Computed values

At the LDA level, hcp Mg (P6_3/mmc, #194) (remark: doubtful) shows an average electron speed at the Fermi level of 9.292 10⁵ m/s.

According to PET-OMat-S (machine-learned potential), MgZnO2 (P-6m2) (remark: without LO-TO splitting) has a highest Γ-point phonon frequency of 487 cm^-1.

According to MACE-MPA-0 (machine-learned potential), Mo1 N1 Ti1 (I4_1md, #109) has a minimum optical phonon frequency ω_min at the Γ point (imaginary modes negative) of 125.7 cm^-1.

According to GGA-PBEsol, ordered Ta1.5Nb0.5C (P3m1, #156) (remark: without LO-TO splitting) has a highest Γ-point phonon frequency of 661 cm^-1.

At the GGA-PBEsol level, cubic AlP (+2% biaxial strain in the (001) plane) shows a ρ_calc of 2.309 g cm⁻³, a mean nearest-neighbour distance of 2.384 angstrom, a distance from phosphorus to the closest atom in its first coordination shell of 2.384 angstrom, a maximum first-shell bond length around phosphorus of 2.384 angstrom and an out-of-plane strain normal to (001) of -2.132 %. In the lab, unstrained AlP (cubic, F-43m) shows a density of 2.4 g/cm³ (300 K).

At the GGA-PBEsol level, Al1 In2 N3 (P-3m1, #164) (+2.4% uniaxial strain along [0001]) shows a compression modulus of 187 GPa.

According to LDA, Be5 Pt1 (F-43m, #216) has a cell volume per atom of 8.5 A^3/atom.

According to r²SCAN, Ge2 Ta1 Ti1 (P4/mmm, #123) has a cell volume per atom of 16.1 A^3/atom.

According to GGA-PBEsol, Ga1 In2 P3 (I-4m2, #119) has a cell volume per atom of 23.5 A^3/atom.

According to GGA-PBEsol, MgZnSe2 (P3m1) has a cell volume per atom of 24.3 A^3/atom.

At the PW91 level, cubic KTaO3 (-2% biaxial strain in the (001) plane) shows a strain energy of 16.73 meV/atom and an avg. in-plane stress (+ = tension) of -10.58 GPa.

According to r²SCAN, antifluorite Rb2Te (Fm-3m, #225) (-1% uniaxial strain along [001]) has a ρ_calc of 3.177 g cm⁻³, a mean nearest-neighbour distance of 3.701 angstrom, a distance from rubidium to the closest atom in its first coordination shell of 3.701 angstrom, a maximum first-shell bond length around rubidium of 3.701 angstrom and a mean lateral strain ε_lat of 0.300 %. Experimentally, unstrained Rb2Te (phase not stated) has a density of 3.62 g/cm³ (pycnometric).

According to GGA-PBE, rock-salt BaS has a Poisson's ratio (Hill) of 0.256, a polycrystalline longitudinal sound velocity of 4.192 km/s, a transverse sound velocity vt of the polycrystalline aggregate of 2.401 km/s and an elastic-constant Debye temperature TD of 247.1 K.

According to GGA-PBE, SrGaGeH (P3m1) has a cell volume per atom of 19.8 A^3/atom.

At the CHGNet 0.3.0 (machine-learned potential) level, Be (P63/mmc) shows a minimum optical phonon frequency ω_min at the Γ point (imaginary modes negative) of 225.0 cm^-1.

According to r²SCAN, B1 Ga1 P2 (P3m1, #156) has a calculated smallest valence-to-conduction band gap at the same k-point of 1.241 eV.

According to PET-MAD-S 1.6+D3(BJ) (machine-learned potential), hexagonal InGaO3 (P63/mmc) has an orientation-averaged phonon thermal conductivity at 300 K of 23.73 W/mK, a 300 K lattice thermal conductivity (LTC) transverse to the c axis of 25.05 W/mK, a c-axis κ_lat at 300 K of 21.11 W/mK and an average κL at 300 K (isotopically pure) of 23.85 W/mK.

At the r²SCAN level, Mg2 N2 Sr1 (P-3m1, #164) shows a ρ_calc of 3.807 g cm⁻³, a mean nearest-neighbour distance of 2.276 angstrom, a lattice constant a of 3.610 angstrom, a c-axis lattice parameter of 6.348 angstrom and an average distance from the Sr site to its 6 nearest neighbors of 2.744 angstrom. As measured, Mg2 N2 Sr1 (P-3m1) has a = 3.622, c = 6.359 Å.

At the r²SCAN level, Mo1 P1 (P-6m2, #187) shows a cell volume per atom of 14.4 A^3/atom. In experiments on it, the volume is 14.35 Å³/atom (diffraction).

According to GGA-PBEsol, Be1 Cd1 S1 Se1 (P3m1, #156) has a cell volume per atom of 20.7 A^3/atom.

According to BLYP, fcc Pt has a C44 of 34.48 GPa, an isotropically averaged Drude plasma energy of 7.890 eV, an orientationally averaged ρλ figure of merit of 3.847 10⁻¹⁶ Ω m², a Poisson's ratio (Hill) of 0.424, a polycrystalline longitudinal sound velocity of 3.527 km/s and a transverse sound velocity vt of the polycrystalline aggregate of 1.279 km/s. As measured, it has a C44 of 76.5 GPa (fcc), a plasma energy of 5.15 eV (Drude fit by eye to infrared optical constants), a Poisson's ratio of 0.38 (polycrystal, 295 K), a longitudinal speed of sound of 4.15 km/s and a transverse speed of sound of 1730 m/s (293 K).

According to r²SCAN, B2 MgAg (Pm-3m) has a N(E) within ~0.2 eV of EF of 0.269 states/eV per atom, an average electron speed at the Fermi level of 13.26 10⁵ m/s, an isotropically averaged Drude plasma energy of 8.615 eV and an orientationally averaged ρλ figure of merit of 9.291 10⁻¹⁶ Ω m².

At the vdW-DF2 level, alpha-B (R-3m, #166) (-1% biaxial strain in the (0001) plane) (remark: doubtful) shows an electron effective mass m* of 1.55 m₀. Experiment gives unstrained B (β-rhombohedral, R-3m) an electron mass of 4.5 m_e.

At the MS2 level, cubic ZnIn2S4 (Fd-3m) (on the lattice of CdIn2S4) shows a calculated smallest valence-to-conduction band gap at the same k-point of 1.437 eV. Measurements on unstrained ZnIn2S4 (P63mc) find a band gap of 2.46 eV (powder, diffuse reflectance).